- Mo(S2O5)(SO4) in Cc, #9: r²SCAN+U mean atomic volume 14.9 Å^3/atom
- Bi3BO6 in Pnma, #62: r2SCAN meta-GGA mean atomic volume 14.8 Å^3/atom
- YScTeS in R3m: r2SCAN meta-GGA mean atomic volume 23.1 Å^3/atom
- Ti9InGa2 in P4/mmm: r2SCAN meta-GGA mean atomic volume 16.8 Å^3/atom
- LaCeH2I4 in P-6m2, #187: r²SCAN+rVV10 mean atomic volume 29.5 Å^3/atom
- TlInCl2 in Amm2, #38: r²SCAN+rVV10 mean atomic volume 28.9 Å^3/atom
- C7H7IN2O3 in P-1: r²SCAN+rVV10 mean atomic volume 10.8 Å^3/atom; vs experiment: volume = 11.29 Å³/atom (120 K, diffraction)
- NiPd5Al6 in Immm, #71: r2SCAN meta-GGA mean atomic volume 13.8 Å^3/atom
- SrCu6Sb2 in P4/mmm: r2SCAN meta-GGA mean atomic volume 18.2 Å^3/atom
- In2SnAs3 in Imm2, #44: r²SCAN+rVV10 mean atomic volume 28.5 Å^3/atom
- BaNd2FeS5 in I4/mcm, #140: r2SCAN meta-GGA mean atomic volume 23.3 Å^3/atom
- Sr2Ag3Zn2 in C2/m, #12: r2SCAN meta-GGA mean atomic volume 23.6 Å^3/atom
- Ge2ON2 in Cmc2_1, #36: r2SCAN meta-GGA mean atomic volume 13.1 Å^3/atom; vs experiment: volume = 13.68 Å³/atom (diffraction)
- Ca4PI5 in C2/m, #12: r²SCAN+rVV10 mean atomic volume 35.1 Å^3/atom
- CaYAuS3 in Cmcm: r2SCAN meta-GGA mean atomic volume 21.8 Å^3/atom
- Cs2TlF5 in C2/m, #12: r2SCAN meta-GGA mean atomic volume 20.9 Å^3/atom